Simulation summary

Calculations on TiCo6Ge3Si3 in #187 with DFT-LDA yield a calculated band gap of 0.00 eV. With AM05, we obtain for Cu6CSe in #187 (P = 12 GPa) a calculated band gap of 0.00 eV. With HSE, we obtain for TlAlPAs in #156 a calculated band gap of 0.84 eV. With rSCAN, we obtain for Mo2Se3Te in #156 a calculated band gap of 0.67 eV. When Mo2Se3Te (alloy, P63/mmc) is measured, the optical gap is 1.42 eV (1 layer, photoluminescence peak). Calculations on MoFe in #67 with GGA-PBEsol yield a calculated band gap of 0.00 eV. With B3PW91, we obtain for rock-salt CaS in #225 (strained +6.75% in shear between [110] and [001]) a calculated band gap of 4.07 eV. Experiment gives unstrained CaS (cubic, Fm-3m) a band gap of 4.52 eV (single crystal, indirect, optical absorption). Calculations on SrAg4PbO4 in #5 (-3% (010) biaxial strain) with GGA-PBE yield a calculated band gap of 1.71 eV. Calculations on Cs2SiF6 in #225 with SCAN yield a calculated band gap of 8.03 eV. With GGA-PBE, we obtain for HfNb3Al2C2 in P3m1 a calculated band gap of 0.00 eV. With GGA-PBEsol, we obtain for Ba2YNbO6 in Fm-3m a calculated band gap of 3.05 eV. In the lab, it shows a band gap of 3.8 eV (powder, diffuse reflectance). With GFN1-xTB (tight binding), we obtain for an isolated sheet of W2S3Se (uniaxial strain εyy = -1%, y in-plane and ⊥ shortest lattice vector) a calculated band gap of 2.21 eV. With GGA-PBE, we obtain for SnGeSeS3 in #1 ([001] axis strained uniaxially by -1.5%) a calculated band gap of 1.80 eV.